{"compound": "S", "space_group": "P3_221, #154", "method": "HSE06+D3", "calculated E_gap [eV]": 3.47, "measured": "S (Fddd): band gap 2.6 eV (300 K)"}
{"compound": "Ge7Si5", "space_group": "Pm, #6", "method": "LDA", "calculated E_gap [eV]": 0.34}
{"compound": "Mn2CrTiS6", "space_group": "R3, #146", "method": "HISS", "remark": "not the ground state", "calculated E_gap [eV]": 0.00}
{"compound": "Pb3CdSeTe3", "space_group": "Cm, #8", "system": "+1% biaxial strain in the (001) plane", "method": "HSE06", "calculated E_gap [eV]": 1.08}
{"compound": "Li3VO4", "space_group": "P2/c, #13", "system": "on the lattice of Li3NbO4", "method": "HSE06", "calculated E_gap [eV]": 3.90, "measured": "unstrained Li3VO4 (Pmn21): optical gap 3.87 eV (single crystal, UV-visible transmission edge)"}
{"compound": "BaAs2Nb2O9", "space_group": "I4/mmm, #139", "method": "DD-RSH-CAM", "calculated E_gap [eV]": 2.78}
{"compound": "alpha-O", "space_group": "C2/m, #12", "system": "at 3 GPa", "method": "mTASK", "calculated E_gap [eV]": 3.34}
{"compound": "BeZnSi2As4", "space_group": "C2, #5", "method": "r²SCAN", "calculated E_gap [eV]": 1.34}
{"compound": "Ni3B2", "space_group": "Immm, #71", "system": "+2% uniaxial strain along [001]", "method": "HSE06", "calculated E_gap [eV]": 0.00}
{"compound": "C8H6Te2", "space_group": "P2_1/c, #14", "system": "at 2 GPa", "method": "r²SCAN", "calculated E_gap [eV]": 1.85}
{"compound": "In3Al5Sb7As", "space_group": "R3m, #160", "method": "HSE06", "calculated E_gap [eV]": 0.40}
{"compound": "SrCaCo4N4", "space_group": "I422", "method": "PBEsol+DMFT", "calculated E_gap [eV]": 0.00}
{"compound": "NbTa5Mo6", "space_group": "Immm, #71", "system": "at 6 GPa", "method": "HSE12s", "calculated E_gap [eV]": 0.00}
{"compound": "MgGa2", "space_group": "I4/mmm, #139", "method": "WC", "calculated E_gap [eV]": 0.00}
{"compound": "In2Al2PAs3", "space_group": "Cmm2, #35", "system": "+3% biaxial strain in the (001) plane, other dimensions held", "method": "HSE03", "calculated E_gap [eV]": 1.18}
{"compound": "MnP-type IrSi", "system": "+3% uniaxial strain along [010]", "method": "HSE06", "calculated E_gap [eV]": 0.00}
{"compound": "NaLiTa2O6", "space_group": "R3", "system": "R3 order with 100% unlike pairs", "method": "evGW0@r²SCAN", "calculated E_gap [eV]": 5.42}
{"compound": "Be8HfZr3", "space_group": "Fmmm", "method": "HSE06", "calculated E_gap [eV]": 0.00}
{"compound": "Ag5F4I", "space_group": "I4/m, #87", "system": "+1.5% biaxial strain in the (001) plane", "method": "HSE06", "calculated E_gap [eV]": 1.71}
{"compound": "FeRhAg", "space_group": "P4/nmm, #129", "method": "LDA", "remark": "not the ground state", "calculated E_gap [eV]": 0.00}
{"compound": "Hf2AlO5", "space_group": "Cmcm", "system": "on the lattice of Ti2AlO5", "method": "HSE06", "calculated E_gap [eV]": 0.00}
{"compound": "SrCaZr3O8", "space_group": "Cm", "method": "HSE06", "calculated E_gap [eV]": 5.50}
{"compound": "CoRhAs2", "space_group": "P21/m", "method": "HSE06", "calculated E_gap [eV]": 0.00}
{"compound": "Fe3CoNi8", "space_group": "Cmmm, #65", "system": "+1% biaxial strain in the (001) plane", "method": "HSE06", "calculated E_gap [eV]": 0.00}